DFT results

With DFT (LDA), we obtain for ordered In$_{0.5}$Al$_{0.5}$N in P3m1 (remark: doubtful: it includes the strain energy of another functional's geometry) an E$_{form}$ of -0.87 eV/atom.

With DFT-PBEsol, we obtain for Ca2HfNbO6 in P4/mmm a theoretical density of 5.711 g/cm^3, an avg. NN distance r$_{NN}$ of 2.168 Å, an a-axis lattice constant of 4.021 Å, a cell length c of 8.048 Å and an average nearest-neighbor distance at the 12-coordinate Ca site of 2.844 Å.

With DFT-PBE, we obtain for ordered ZnS$_{0.6}$Te$_{0.4}$ in R3m an E$_{form}$ of -0.60 eV/atom.

With DFT (LDA), we obtain for L10 AuCu in P4/mmm (remark: doubtful) an average band velocity magnitude at E$_F$ of 11.07 10⁵ m/s.

Calculations on cubic Ag$_2$O in Pn-3m with PET-MAD-S 1.6 (machine-learned potential) yield a C11 of 82.40 GPa, a C12 of 79.68 GPa and a C44 of -1.87 GPa.

Calculations on ordered W$_{0.75}$Mo$_{0.25}$O$_3$ in P4/mmm (+1% biaxial strain parallel to (110)) with DFT-PBE yield a calculated bandgap energy of 0.19 eV.

Calculations on InGa5N6 in P3m1 (+3% biaxial strain in the (0001) plane) with GFN1-xTB (tight binding) yield a volume of 14.2 Å3/atom.

Calculations on rutile SnO2 in P42/mnm with LDA+U yield a calculated bandgap energy of 0.91 eV. Experiment gives it a band gap of 3.6 eV (tetragonal).

With DFT-PBEsol, we obtain for ordered Mg$_{0.5}$Cd$_{0.5}$SnO$_3$ in Pmn2$_1$ ((001) plane strained biaxially by +1.5%, remaining dimensions unchanged) a strain energy of 5.804 meV/atom and an average of the two in-plane principal stresses (tension taken as positive) of 5.585 GPa.

Calculations on pyrite-type CdS$_2$ in Pa-3 (+1% strain applied along the [111] axis) with DFT-PBEsol (remark: without LO-TO splitting) yield a highest-frequency Γ mode without LO–TO splitting of 488 cm^-1.

With LDA+U, we obtain for CaMgZn4As4 in P2/m (-1.2% biaxial strain in the (001) plane) a volume of 18.2 Å3/atom.

Calculations on hexagonal Mg$_2$Ni (-1.2% biaxial strain parallel to (10-10)) with revPBE yield a near-Fermi-level density of states (DOS, window half-width ≈ 0.4 eV) of 0.491 states/eV per atom.

Calculations on Au$_3$Cd in Pm-3m with SCAN (remark: without LO-TO splitting) yield a highest-frequency Γ mode without LO–TO splitting of 145 cm^-1.

With MACE-MPA-0+D3(BJ) (machine-learned potential), we obtain for ordered In$_{0.5}$Ga$_{0.5}$S in P-6m2 (constrained to the InGaSe$_2$ lattice) a K$_0$ of 15 GPa.

With DFT-r2SCAN, we obtain for beta-Si$_3$N$_4$ in P6$_3$/m (-2.4% biaxial strain parallel to (0001)) a direction-averaged optical dielectric constant of 3.994. Experiment gives unstrained Si3N4 (P63/m) an electronic permittivity of 4.

Calculations on Ge$_3$Si$_8$C in Cm (under uniaxial strain of -4.5% in the [100] direction, other dimensions fixed) with LDA+SOC yield a calculated bandgap energy of 0.00 eV.

Calculations on ordered GeS$_{0.5}$Te$_{0.5}$ in Pm ((001) plane strained biaxially by +2%, remaining dimensions unchanged) with DFT-PBE yield a strain energy of 5.556 meV/atom and an average of the two in-plane principal stresses (tension taken as positive) of 1.593 GPa.

With DFT-HSE06, we obtain for Ba$_2$HfO$_4$ in I4/mmm a calculated bandgap energy of 4.87 eV.

With DFT-PBE, we obtain for Ru5Pt in P-6m2 (remark: without LO-TO splitting) a highest-frequency Γ mode without LO–TO splitting of 258 cm^-1.

Calculations on Al$_3$PAs$_2$ in Imm2 with PET-OMAD-S (machine-learned potential) yield a modulus of rigidity (Hill average) of 37.46 GPa, an E$_{Hill}$ of 95.79 GPa, a VRH Poisson's ratio of 0.279, a Vickers hardness predicted by an empirical model of 5.656 GPa, an aggregate compressional wave velocity V$_P$ of 6.093 km s⁻¹ and a transverse elastic wave velocity in the polycrystal of 3.375 km s⁻¹.

Calculations on rock-salt MgS in Fm-3m (+2.25% biaxial strain in the (111) plane) with PBE+D3(BJ) (remark: without LO-TO splitting) yield a highest-frequency Γ mode without LO–TO splitting of 233 cm^-1. In the lab, unstrained MgS (Fm-3m) shows a highest zone-centre phonon of 240 cm⁻¹ (infrared spectroscopy).

Calculations on ordered WSe$_{0.5}$Te$_{1.5}$ in P3m1 ((0001) plane strained biaxially by -2.4%, remaining dimensions unchanged) with HSE06@PBE yield a calculated direct band gap of 1.469 eV.

Calculations on CrTiN$_2$ in P4/mmm with MACE-MPA-0 (machine-learned potential) yield a C44 of 67.50 GPa, a VRH Poisson's ratio of 0.318, an aggregate compressional wave velocity V$_P$ of 7.356 km s⁻¹, a transverse elastic wave velocity in the polycrystal of 3.803 km s⁻¹ and an elastic Debye temperature θ$_D$ of 613.5 K.

With DFT-PBEsol, we obtain for Ba$_3$ZrTi$_2$Se$_9$ in P4mm (+1.2% biaxial strain parallel to (100)) a calculated bandgap energy of 0.00 eV.

Calculations on YSc$_2$InN$_4$ in R3m with DFT-PBEsol yield an a-axis lattice constant of 3.282 Å, a cell length c of 31.64 Å, a theoretical density of 5.902 g/cm^3, an avg. NN distance r$_{NN}$ of 2.287 Å, a shortest In–neighbor distance in the first coordination shell of 2.314 Å and a longest In bond length in the first coordination shell of 2.341 Å.

Calculations on Al$_3$P$_2$As in Imm2 with DFT-PBE yield a K$_0$ of 76 GPa.

Calculations on TiHfCN in R3m with LAK yield a near-Fermi-level density of states (DOS, window half-width ≈ 0.2 eV) of 0.276 states/eV per atom and an average band velocity magnitude at E$_F$ of 7.091 10⁵ m/s.

Calculations on L12 Pt$_3$Ga with SevenNet-0 (machine-learned potential) yield a volume of 15.4 Å3/atom. As measured, Pt3Ga (P4/mbm) has a volume of 14.76 Å³/atom (diffraction).

With DFT-r2SCAN, we obtain for Na$_2$MoO$_4$ in Fd-3m (-1% biaxial strain parallel to (001)) a static ε$_r$ of 5.8. In the lab, unstrained Na2MoO4 (α, Fd-3m) shows a static permittivity of 4.1 (ceramic, at 13.394 GHz, sintered at 660 °C).

With DFT-PBEsol, we obtain for MoNbCrN$_3$ in Imm2 a volume of 9.7 Å3/atom.

With rigid-ion Morse (force field), we obtain for cubic BaZrO$_3$ (-2.4% strain applied along the [111] axis) (remark: without LO-TO splitting) a highest-frequency Γ mode without LO–TO splitting of 838 cm^-1. Experiment gives unstrained BaZrO3 (cubic perovskite, Pm-3m) a highest zone-centre phonon of 516 cm⁻¹ (single crystal, infrared reflectivity with Kramers-Kronig analysis).

Calculations on NiNbMo$_2$ in Fm-3m with DFT-r2SCAN yield a K$_0$ of 221 GPa.